Calculated properties

| compound | space group | theory | result | observed |
|---|---|---|---|---|
| nickel vanadium oxide (NiV2O6) | C2/m, #12 | r²SCAN+U | density 4.29 g/cm³ | - |
| (11-21)-oriented α-quartz BeF2 surface | - | DFT-r2SCAN | surface energy 0.9 J/m² | - |
| intermetallic LiScCo4 | F-43m, #216 | DFT-r2SCAN | largest atomic moment 1.80 μB; magnetisation 0.86 T; size of the spin polarisation at Fermi level 60 %; lead of parallel spins over the best other order 119.6 meV per magnetic atom | - |
| 2H-AlP | - | DD-RSH-CAM | calculated excess of the least direct gap over the band gap by DD-RSH-CAM 0.53 eV | - |
| CuInP2Se6 | P-31c, #163 | DFT-r2SCAN | formation energy -0.3 eV per atom | - |
| intermetallic Mg4PdPt | I4/mcm, #140 | DFT-PBE | formation energy -0.6 eV per atom | - |
| PbCu2Mn2Fe2S7 | C2, #5 | DFT-r2SCAN | largest atomic moment 4.03 μB; magnetisation 0.00 T; lead of parallel spins over the best other order -288 meV per magnetic atom | - |
| bismuth tin telluride (Bi2SnTe4) | R-3m, #166 | DFT-HSE06 | volume 34 Å³ per atom | - |
| claudetite II (As2O3) | P21/c, #14 | r²SCAN+D4 | volume 16 Å³ per atom | volume = 16.25 Å³/atom (100 K, diffraction) |
| EuSO4 | I-4 | r²SCAN+rVV10 | density 5.57 g/cm³; energy above competing phases 91 meV/atom; cohesive energy 5.14 eV/atom | EuSO4 (BaSO4 type, Pnma): density = 5.409 g/cm³ (X-ray diffraction) |
| ordered Cs0.75Rb0.25Pb | Pmn21, #31 | an optimally tuned hybrid with spin-orbit coupling | calculated band gap 1.0 eV | - |
| lithium manganese chloride (Li2MnCl5) | I4/m, #87 | r²SCAN+U+rVV10 | density 2.51 g/cm³ | - |